1. Cd2BeZnS2Se2 [Pm]: r2SCAN+D3(BJ)-ATM hole eff. mass (directional harmonic avg.) 0.426 m_e
2. half-Heusler YNiBi [F-43m], 2 GPa: LDA (remark: doubtful: the gap is so narrow that the bands may be inverted) hole eff. mass (directional harmonic avg.) 0.214 m_e [expt.: YNiBi (F-43m) at ambient pressure: hole mass 0.4 m_e (powder, 300 K, density-of-states mass from Seebeck and Hall data)]
3. Rb2Pd3Se4 [Fmmm]: rMS-RPBEl (remark: doubtful) hole eff. mass (directional harmonic avg.) 1.625 m_e
4. Ba2AlNbO6 [Fm-3m]: HSE (remark: doubtful) hole eff. mass (directional harmonic avg.) 1.182 m_e
5. Be4CdZn3Se8 [P3m1]: r²SCAN hole eff. mass (directional harmonic avg.) 0.583 m_e
6. Na4GaI2Cl3 [Cm]: r²SCAN (remark: doubtful) hole eff. mass (directional harmonic avg.) 2.849 m_e
7. K2FCl [R-3m]: GGA-PBEsol (remark: doubtful) hole eff. mass (directional harmonic avg.) 1.925 m_e
8. Li2BiSbS4 [P2/m]: r²SCAN hole eff. mass (directional harmonic avg.) 0.972 m_e
9. La2AlGaO6 [R-3]: r²SCAN (remark: doubtful) hole eff. mass (directional harmonic avg.) 1.639 m_e
10. Ca2NF [Fd-3m]: GGA-PBEsol (remark: doubtful) hole eff. mass (directional harmonic avg.) 2.914 m_e
11. Rb3KS2 [P-4m2]: BLYP (remark: doubtful) hole eff. mass (directional harmonic avg.) 2.964 m_e
12. KBaAs [F-43m]: PBEsol+D3(BJ) (remark: doubtful) hole eff. mass (directional harmonic avg.) 1.088 m_e
13. Ag2InGaO4 [Pnnm]: GGA-PBEsol (remark: doubtful) hole eff. mass (directional harmonic avg.) 1.221 m_e
14. Bi2S2Se [R3m]: r2SCAN+D3(BJ) hole eff. mass (directional harmonic avg.) 0.475 m_e
15. Cd2Mg2S3Se [Pmm2]: LMBJ (remark: doubtful) hole eff. mass (directional harmonic avg.) 0.969 m_e
16. Zn2Ga2S5 [P-3m1]: rVV10 hole eff. mass (directional harmonic avg.) 0.754 m_e, VRH shear modulus G 23.97 GPa, Hill-averaged Young's modulus 61.70 GPa, C11 111.5 GPa, C12 44.50 GPa
17. SrSnSO6 [P312]: r2SCAN+rVV10 hole eff. mass (directional harmonic avg.) 4.402 m_e
18. Sr3ZnN2O [P4/mmm]: revTPSS hole eff. mass (directional harmonic avg.) 0.645 m_e
19. MgScGaS4 [Imma]: LDA (remark: doubtful: the gap is so narrow that the bands may be inverted) hole eff. mass (directional harmonic avg.) 0.395 m_e
20. MgCd2SeSTe [Cm]: LDA hole eff. mass (directional harmonic avg.) 0.256 m_e
21. ScInO3 [Pmn2_1]: vdW-DF2 hole eff. mass (directional harmonic avg.) 2.556 m_e
22. Li2H6SO3 [Amm2]: rVV10 hole eff. mass (directional harmonic avg.) 1.200 m_e, frequency of the highest optical mode at Γ in the computed cell 3481 cm⁻¹
23. MgNb2O6 [C2/m]: r2SCAN+D3(BJ) hole eff. mass (directional harmonic avg.) 2.386 m_e
24. Li2ThGeSe4 [P2/m]: GGA-PBEsol hole eff. mass (directional harmonic avg.) 0.307 m_e, VRH shear modulus G 23.69 GPa, Hill-averaged Young's modulus 60.10 GPa, Hill-averaged Poisson ratio 0.269, speed of sound (longitudinal, polycrystalline) 3.591 km s⁻¹